First-principles data

formula	space group	system	functional	result	measured
Cd4Sn2S3Se3	Cm	-	DFT-LDA	density of states within about 0.4 eV of the Fermi level 0.151 states/eV per atom	-
Cd2Zn2Y2Mg	P-1	P-1 configuration, 43% heteroatomic pairs	HSE03	density of states within about 0.4 eV of the Fermi level 0.518 states/eV per atom	-
TiW3S6Se2	R-3m	-	TASK	density of states within about 0.4 eV of the Fermi level 0.497 states/eV per atom	-
CdGeAs2	Amm2	-	SG4	density of states within about 0.4 eV of the Fermi level 0.279 states/eV per atom	-
ScTiNi	Pnma	-	hybrid DFT (HSE06)	density of states within about 0.4 eV of the Fermi level 0.444 states/eV per atom; shear modulus (Hill average) 49.80 GPa; Young's modulus (Hill average) 130.7 GPa; Poisson's ratio (Hill average) 0.312; longitudinal speed of sound in a polycrystal 6.029 km/s; transverse speed of sound in a polycrystal 3.151 km/s	-
Au2V	Cmcm	under biaxial strain of -1.5% in the (001) plane	DFT (PBEsol)	density of states within about 0.4 eV of the Fermi level 0.927 states/eV per atom; largest spin moment on one atom 1.793 μB; energy relative to the unstrained cell 7.846 meV/atom; mean in-plane stress, positive in tension -6.058 GPa	-
wolframite-type WFeO4	-	-	DFT (r2SCAN)	density of states within about 0.4 eV of the Fermi level 0.407 states/eV per atom; spin polarisation near the Fermi level -99.35 %; largest spin moment on one atom 3.706 μB	ordered moment = 4.75 μB (for Fe, at 30 K, by neutron diffraction, on a powder)
Al3Sc9O2	P-3m1	-	BEEF-vdW	density of states within about 0.4 eV of the Fermi level 0.864 states/eV per atom	-